crystal, space group, case, functional, remark, result, experiment
GaB2As3, I-4m2, -, TASK, -, calculated minimum direct band gap 1.097 eV, -
Na4AgI5, Immm, -, hybrid DFT (HSE06), without LO-TO splitting, top zone-centre optical mode 160 1/cm, -
InScCu2O2Te2, P4mm, under an applied pressure of 15 GPa, hybrid DFT (HSE06), -, average DOS within approximately ±0.2 eV of the Fermi level 0.170 states/eV per atom, -
SrMgZn4, P6/mmm, -, PET-MAD-S 1.6 (machine-learned potential), -, formation enthalpy -0.28 eV/atom, -
Ca2Co2BSi, Immm, under biaxial strain of -3% in the (100) plane, PET-OMAD-S (machine-learned potential), without LO-TO splitting, top zone-centre optical mode 875 1/cm, -
ordered Mg0.8Hg0.2O, I4/m, -, DFT-PBEsol, -, conduction-band effective mass 0.28 mₑ, -
Ag2ZnSiO4, I-42m, -, DFT (r2SCAN), without LO-TO splitting, top zone-centre optical mode 876 1/cm, -
ordered Hg0.5Zn0.5Se, Cm, under an applied pressure of 1 GPa, DFT-PBEsol, -, frequency of the lowest Γ-point optical mode (negative values denote imaginary frequencies) 20.18 1/cm, -
TaNbCo4Al6, I4/mmm, -, BEEF-vdW, -, volume per atom 13.3 Å3/atom, -
Ba3Ta2O8, R-3m, -, DFT (LDA), doubtful: it includes the strain energy of another functional's geometry, formation enthalpy -3.24 eV/atom, -
Nb2Ru4Mo3, P-3m1, -, DFT (LDA), -, calculated VBM–CBM gap 0.00 eV, -
YFe2Si2, I4/mmm, -, DFT (r2SCAN), -, volume per atom 14.8 Å3/atom, -
rock-salt NaF, Fm-3m, -, DFT-PBEsol, -, formation enthalpy -2.70 eV/atom, "formation enthalpy = -137.1 kcal/mol, or -2.9727 eV/atom (villiaumite)"
Ti2ZrNi4Sb4, I-42m, shear strain of +1.5% between the [100] and [001] directions, DD-r2SCANH+SOC, -, calculated VBM–CBM gap 0.96 eV, -
TiGeO4, Cmmm, uniaxial strain ∥ [001]: -0.75%, BLYP, -, "E_strain 0.680 meV/atom; σ (uniaxial, tension positive) -2.755 GPa", -
D019 Fe3Sn, P63/mmc, +5.4% shear strain between [11-20] and [0001], DFT (LDA), -, average DOS within approximately ±0.2 eV of the Fermi level 0.787 states/eV per atom; spin polarization near the Fermi level -14.73 %; maximum site-projected spin moment 2.236 Bohr magnetons, "unstrained Fe3Sn (P63/mmc): ordered moment = 2.27 μB (single crystal, for Fe, 2 K, SQUID saturation magnetisation per Fe)"
Cs3KAu2AsP, Pm, -, hybrid DFT (HSE06), -, formation enthalpy -0.50 eV/atom, -
CuCdAlS3, Cm, under biaxial strain of -1% in the (001) plane, DSH, -, calculated VBM–CBM gap 2.65 eV, -
4H-SnS2, P6_3mc, -, DFT (LDA), -, calculated VBM–CBM gap 0.75 eV, "band gap = 2.22 eV (4-layer polytype, optical absorption)"
Au2PtZn4, R-3m, -, hybrid DFT (HSE06), -, calculated VBM–CBM gap 0.00 eV, -
Sc3CoNi2, P4/mmm, -, DFT-PBEsol, -, magnetization M 0.04 μB/atom, -
Al6P2AsSb3, P3m1, under biaxial strain of +3% in the (11-20) plane, HISS, -, calculated minimum direct band gap 1.053 eV; E_strain 20.91 meV/atom; ⟨σ∥⟩ (tension positive) 4.355 GPa, -
Ag4CuAl5, P-6m2, -, EAM (force field), doubtful: it relaxed to a cell whose proportions differ from the given one's by over 8%, frequency of the lowest Γ-point optical mode (negative values denote imaginary frequencies) 24.09 1/cm, -
antiperovskite Ca3SnO, Pm-3m, under biaxial strain of -0.75% in the (111) plane, B1WC, -, calculated minimum direct band gap 0.555 eV; E_strain 1.469 meV/atom; ⟨σ∥⟩ (tension positive) -1.183 GPa, -
β-HgS, -, "+1% [001] uniaxial strain, lateral dimensions fixed", DFT-PBEsol, without LO-TO splitting, top zone-centre optical mode 174 1/cm, "HgS (F-43m): highest zone-centre phonon = 177 cm⁻¹ (film, optical spectra)"
ScCu5, P6/mmm, -, r2SCAN+rVV10, -, formation enthalpy -0.13 eV/atom, -
NbRu2, P63/mmc, on the lattice of MoRu2, DFT (r2SCAN), -, "average DOS within approximately ±0.2 eV of the Fermi level 0.930 states/eV per atom; direction-averaged Drude plasma frequency 6.268 eV; intraband plasma energy for polarisation parallel to the basal plane 6.645 eV; ωp ∥ c 5.435 eV; ρ0λ averaged over transport directions 6.452 10⁻¹⁶ Ω m²; bulk resistivity × MFP, basal plane 5.704 10⁻¹⁶ Ω m²", -
Zr2TaN3, Immm, same cell size and shape as Zr2VN3, DFT-PBEsol, -, average DOS within approximately ±0.2 eV of the Fermi level 0.342 states/eV per atom, -
Ca2Pd3Cu, R-3m, -, WC, -, average DOS within approximately ±0.2 eV of the Fermi level 0.408 states/eV per atom, -
ScIr2Al3, P6/mmm, -, DFT-PBEsol, -, bulk modulus K 160 GPa, -
TaPd3, Pmmn, -, hybrid DFT (HSE06), -, Debye temperature from elastic constants 320.5 K, -
YHf2, R-3m, -, DFT (r2SCAN), -, "average DOS within approximately ±0.2 eV of the Fermi level 1.092 states/eV per atom; average Fermi velocity 2.914 10⁵ m/s; direction-averaged Drude plasma frequency 3.364 eV; intraband plasma energy for polarisation parallel to the basal plane 3.539 eV; ρ0λ averaged over transport directions 15.23 10⁻¹⁶ Ω m²; bulk resistivity × MFP, basal plane 13.79 10⁻¹⁶ Ω m²", -